Computed values

Ga3SiCN3 (space group Pm), temperature: 300, grain: 1000 by r2SCAN meta-GGA -> max. principal κ_L (300 K, BTE, r2SCAN) 153.15 W/m-K, isotropic average of the lattice thermal conductivity tensor at room temperature without isotopic disorder (phonon Boltzmann equation, r2SCAN meta-GGA) 143.22 W/m-K, four-phonon contribution to the total scattering rate of heat-carrying phonons at room temperature (BTE, r2SCAN) 2.5 %, MFP below which phonons contribute 50% of κ_lat at room temperature (r²SCAN, BTE) 816.6 nm, aa component of the lattice thermal conductivity tensor at room temperature (BTE with r2SCAN force constants) 122.02 W/m-K, lattice contribution to the thermal conductivity along b at room temperature (Boltzmann transport, r2SCAN meta-GGA) 153.15 W/m-K
beta-V2O5 (space group P21/m) by r2SCAN+D4 -> computed bandgap energy 1.8 eV; vs experiment: V2O5 (orthorhombic layered (Pmmn)): optical gap = 2.38 eV (optical reflectance)